Calculated properties

Sr<sub>2</sub>Cu<sub>4</sub>Ga<sub>3</sub>Sn (space group P-4m2), neutral gallium vacancy (4-fold site), periodic cell with 30 atoms by HSE => density of states within about 0.4 eV of the Fermi level 0.377 states/eV per atom
CeAu4Zn2 intermetallic (space group I4/mmm, #139), (100) facet, 10.4 Å slab by GGA-PBEsol (remark: doubtful) => density of states within about 0.2 eV of the Fermi level 1.903 states/eV per atom
CaInF<sub>6</sub> (space group Fm-3m), (0 0 1) surface plane, film 8.6 angstroms in thickness by r²SCAN => work function 10.22 eV
Fe<sub>4</sub>Pd<sub>4</sub>Ni<sub>5</sub>, (100)-oriented slab, film thickness ~9 Å, plane indexed on the ordered lattice, Co replacing the outermost Fe atoms by HSE (remark: doubtful: the cells may be in different spin or electronic states, so their differences needn't come from the stated change) => work function 4.24 eV
SnGe<sub>6</sub> (space group R-3m) by GFN1-xTB (tight binding) => density of states within about 0.4 eV of the Fermi level 0.086 states/eV per atom
CrCoNi<sub>2</sub>S<sub>4</sub> (space group P-42m) by PBEsol+DMFT => largest lasting moment of a d shell in the paramagnet 1.048 μB, largest instantaneous moment of a d shell 1.939 μB, mass enhancement of the quasiparticles 1.984
h-WO<sub>3</sub> (space group P6/mmm), platinum substituting for tungsten, doped with 16.7% platinum by HSE => theoretical widest gap near the Fermi level 0.851 eV, theoretical gap between filled and empty levels 0.000 eV, net spin moment of the cell 2 μB, largest spin moment on one atom 0.632 μB [experiment: WO3 (P6/mmm): band gap 2.81 eV (nanostructure, UV-vis diffuse reflectance)]
Ba<sub>2</sub>MgO<sub>3</sub> (space group C2/c), (0 0 1) surface plane, film 12.5 angstroms in thickness by rigid-ion Morse (force field) => surface energy 0.91 J/m2
In<sub>5</sub>SnSbAs<sub>2</sub>Te (space group P1) by PET-OMat-S (machine-learned potential) => transverse speed of sound in a polycrystal 1.877 km/s, elastic Debye temperature 192.0 K
TiPt<sub>2</sub>Al (space group P4/mmm) by r²SCAN => theoretical band gap 0.00 eV
LaAuO (space group P4/nmm), (1 0 1) surface plane, film 3.5 angstroms in thickness by MACE-MPA-0+D3(BJ) (machine-learned potential) => surface energy 1.00 J/m2
ZrNbPd<sub>12</sub>Sb<sub>2</sub> (space group I4/mmm) by SCAN+rVV10 => density of states within about 0.4 eV of the Fermi level 0.455 states/eV per atom
KAuSe (space group Cmcm), mercury substituting for gold, 1/8 substitution by GW (G0W0 from HSE06) => theoretical gap between filled and empty levels 1.482 eV
AuGaTe2 (space group Ibam), sheet, 2 layers by PBEsol+D3 => theoretical band gap 0.55 eV
HfSn3S5Se3 (space group Pm), sheet, 1 layer by HSE06+D3 => ionization potential 6.61 eV
Sr<sub>2</sub>Cu<sub>6</sub>As<sub>5</sub> (space group I4/mmm) by GGA-PBEsol => lowest optical phonon at the zone centre (negative if imaginary) -47.55 cm⁻¹